Simulation summary

Crystal & Space group & Case & Functional & Remark & Result & lab value \\
\hline
V$_3$KO$_8$ & P2$_1$/m, No. 11 & - & r2SCAN+rVV10 & - & theoretical band gap 2.31 eV & band gap = 1.91 eV (powder, diffuse reflectance) \\
SnCoLi$_2$O$_4$ & P2/m, No. 10 & - & HSE06 & - & theoretical direct gap E$_g$^dir 3.50 eV; crystal density 5.36 g/cc; energy relative to competing phases 24 meV per atom & - \\
Sc$_2$S$_3$ & Fddd, No. 70 & point defect Zn$_{\mathrm{Sc}}$ & the study of a defect in HSE06 (with r2SCAN's lattice and size correction) & - & depth of the defect donor level from the conduction band edge (HSE06 hybrid functional) 1.50 eV; HSE06 defect acceptor level above the VBM 0.50 eV; HSE06 depth of the defect's deepest level from the nearer band edge 0.50 eV & - \\
rhombohedral GaF$_3$ & - & - & r²SCAN & - & magnetic moment 0.00 Bohr magnetons per atom & - \\
Mg7Fe(O2)8 & R-3 & - & r²SCAN & - & V/N 9.5 A^3/atom & - \\
BiRhDy & P$\bar{6}$2m, No. 189 & (10$\bar{1}$0)-oriented surface & r²SCAN & - & work function Φ 3.90 eV & - \\
LiHg12 & Im-3 & - & r2SCAN+rVV10 & - & ΔE$_f$ -0.07 eV atom⁻¹ & - \\
Zn8Ge3Si4CP16 & I-4 & (112) surface & r²SCAN & may be polar & surface formation energy 1.03 J/m² & - \\